Computed values

2H-NbSe2 in P63/mmc, Hf substituting for Nb, 1 in 8 by rVV10 (remark: doubtful: the cells may differ in a second way, such as a distortion that only some of them made, so their differences needn't come from the stated change) => density of states within about 0.4 eV of the Fermi energy 0.691 states/eV per atom
trigonal Ta₃MoN₂ in P3m1, #156 by r²SCAN => density of states within about 0.4 eV of the Fermi energy 0.497 states/eV per atom
hexagonal Mg₄Pt₂GaSi in P-6m2, #187, neutral Pt vacancy (next to 3 Ga), supercell size: 32 atoms by M11-L => density of states within about 0.4 eV of the Fermi energy 0.205 states/eV per atom
trigonal W₃VS₅Se₃ in P3m1, #156, neutral W vacancy (site 2 of 3), supercell size: 36 atoms by MVS => density of states within about 0.4 eV of the Fermi energy 0.129 states/eV per atom, spin polarisation near the Fermi level -26.22 %, total magnetic moment per cell 2.936 μB, largest atomic spin magnetic moment 0.984 μB
tetragonal ZrIr₂Pt in P4/mmm, #123, neutral antisite Pt on the Ir sublattice, supercell size: 32 atoms by r²SCAN => density of states within about 0.4 eV of the Fermi energy 0.502 states/eV per atom
Hf3Ti4N7 in R-3m, Pb substituting for Hf (site 2 of 2), 16.7% Pb by GAM => density of states within about 0.4 eV of the Fermi energy 0.348 states/eV per atom
tetragonal Sr₂AgCu₃P₄ in P-4m2, #115, neutral antisite Ag on the P sublattice (site 1 of 3), supercell size: 30 atoms by GGA-PBEsol => density of states within about 0.4 eV of the Fermi energy 0.301 states/eV per atom
hexagonal LuFe₂ in P6₃/mmc, #194 by r²SCAN => density of states within about 0.4 eV of the Fermi energy 1.016 states/eV per atom, spin polarisation near the Fermi level -62.23 %, largest atomic spin magnetic moment 2.518 μB [expt.: LuFe2 (Fd-3m): ordered moment = 1.69 μB (polycrystal, for Fe, 4.2 K, 57Fe spin-echo NMR)]
monoclinic Y₃Pt₈Cu in Cm, #8, neutral antisite Cu on the Pt sublattice (site 1 of 4), supercell size: 36 atoms by r²SCAN => density of states within about 0.4 eV of the Fermi energy 0.519 states/eV per atom
TiP-type ZrP, B dopant on a P site (site 1 of 2), substitution level 1/16 by WC => density of states within about 0.4 eV of the Fermi energy 0.327 states/eV per atom
tetragonal SrMg₂AuGa in I4mm, #107 by GGA-PBEsol => density of states within about 0.4 eV of the Fermi energy 0.577 states/eV per atom
Zr3N2 in Immm, neutral N vacancy, 35-atom cell by HSE => density of states within about 0.4 eV of the Fermi energy 0.355 states/eV per atom
tetragonal TaNb₁₄Mo in P4/mmm, #123, neutral Nb vacancy (site 4 of 5), supercell size: 32 atoms by r2SCAN+SOC => density of states within about 0.4 eV of the Fermi energy 1.184 states/eV per atom
rhombohedral PtB in R-3m, #166, Pd dopant on a Pt site, substitution level 1/14 by HSE => density of states within about 0.4 eV of the Fermi energy 0.145 states/eV per atom
tetragonal HfIrCoAl in I-4m2, #119 by vdW-DF2 => density of states within about 0.4 eV of the Fermi energy 0.418 states/eV per atom, spin polarisation near the Fermi level 34.57 %, largest atomic spin magnetic moment 0.937 μB
hexagonal Ni₃InSn₅ in P6/mmm, #191, neutral N interstitial, supercell size: 27 atoms by r²SCAN => density of states within about 0.4 eV of the Fermi energy 0.506 states/eV per atom
trigonal SnGeSi₄ in P3m1, #156 by SG4 => density of states within about 0.4 eV of the Fermi energy 0.103 states/eV per atom
orthorhombic TiIr₂Al₈ in Immm, #71, Au dopant on an Ir site, substitution level 1/6 by HSE12 => density of states within about 0.4 eV of the Fermi energy 0.161 states/eV per atom
Ta2Co in I4/mcm, Bi substituting for Ta, 1 in 16 by HSE => density of states within about 0.4 eV of the Fermi energy 0.634 states/eV per atom
orthorhombic Hf₂Nb₂CN₂ in Imm2, #44 by LAK => density of states within about 0.4 eV of the Fermi energy 0.371 states/eV per atom
Mo4ReS9Te in Cm by DFT-LDA => density of states within about 0.4 eV of the Fermi energy 0.436 states/eV per atom, largest atomic spin magnetic moment 0.001 μB
trigonal ZrPtSe₂Te₂ in P3m1, #156, Bi dopant on a Se site (next to 3 Zr), substitution level 1/8 by DFT-LDA => density of states within about 0.4 eV of the Fermi energy 0.264 states/eV per atom
cubic NbCo₄Ni in F-43m, #216, W dopant on a Nb site, substitution level 1/4 by GGA-PBEsol => density of states within about 0.4 eV of the Fermi energy 1.476 states/eV per atom, spin polarisation near the Fermi level -51.57 %, total magnetic moment per cell 14.09 μB, largest atomic spin magnetic moment 0.961 μB
hexagonal Ca₂PtAl₃ in P6₃/mmc, #194 by HSE => density of states within about 0.4 eV of the Fermi energy 0.274 states/eV per atom